## orthorhombic ZnHf2O5 [Cmcm]
SevenNet-l3i5 (machine-learned potential) results
remark: without LO-TO splitting
highest zone-center phonon: 706 cm-1

## orthorhombic Li3PO4 [Pmn21], fixed Li3VO4 cell
DFT-PBEsol results
remark: without LO-TO splitting
highest zone-center phonon: 999 cm-1
expt.: unstrained Li3PO4 (Pmn21): highest zone-centre phonon = 1093 cm⁻¹ (powder, infrared absorption)